Computed values

BiMnO3 [C2/c] was studied in RPBE, where its a-axis length equals 9.742 angstrom, its b lattice parameter equals 5.720 angstrom, its unit-cell parameter c equals 9.925 angstrom and its β equals 109.60 °. In the lab, it shows a = 9.552, b = 5.627, c = 9.878 Å (single crystal, 300 K, single-crystal X-ray diffraction, on the paper's own axes).
chalcopyrite ZnGeAs2 [I-42d] was studied in vdW-DF3-opt2, where its calculated energy band gap equals 0.0 eV. In the lab, it shows a band gap of 1.15 eV.
V₅Ge₃ [I4/mcm] was studied in BLYP, where its a-axis length equals 9.699 angstrom and its unit-cell parameter c equals 4.923 angstrom. Measurements on it find a = 9.55, c = 4.83 Å (W5Si3 type).
Within vdW-DF2, L12 FePd3 [Pm-3m] is found to have a ΔHf of -0.1 eV per atom. When it is measured, the formation enthalpy is -63.99 kJ/mol, or -0.1658 eV/atom (high-temperature direct synthesis calorimetry).
Within DFT (PBEsol), bismuth oxyselenide (Bi₂O₂Se) [I4/mmm] is found to have a volume of 18 Å³ per atom. When it is measured, the volume is 18.49 Å³/atom (diffraction).
Ba(N3)2 [P21/m] was studied in r2SCAN+D3, where its ion-clamped dielectric constant equals 2.96.
chalcopyrite AgFeSe₂ [I4̄2d] was studied in vdW-DF2, where its ΔHf equals -0.3 eV per atom.
Within G0W0 from r2SCAN, LaPO4 [P21/c] (on the r2SCAN structure) is found to have a calculated direct gap Eg^dir of 9.20 eV. Measurements on LaPO4 (P21/c) find an optical gap of 8.0 eV (host exciton creation energy near 10 K).
Within AM05, NaYbS₂ [R3̄m] is found to have an a-axis length of 3.905 angstrom and a unit-cell parameter c of 19.865 angstrom. Experimentally, it has a = 3.895, c = 19.831 Å (rhombohedral alpha-NaFeO2 delafossite, hexagonal setting, X-ray diffraction).
Within BEEF-vdW, Cr₃Ir [Pm3̄n] is found to have a volume of 13 Å³ per atom. Measurements on Cr3Ir (Pm-3n) find a volume of 12.85 Å³/atom (diffraction).
rock-salt barium telluride [Fm3̄m] was studied in SCAN, where its a-axis length equals 7.057 angstrom. Experimentally, it has a = 7 Å (cF8).
wurtzite zinc oxide [P6₃mc] was studied in revPBE (remark: the highest of several in any direction), where its zone-center LO phonon frequency equals 509 cm⁻¹. In experiments on it, the zone-centre LO phonon is 591 cm⁻¹ (wurtzite, E1, bulk, Raman spectroscopy).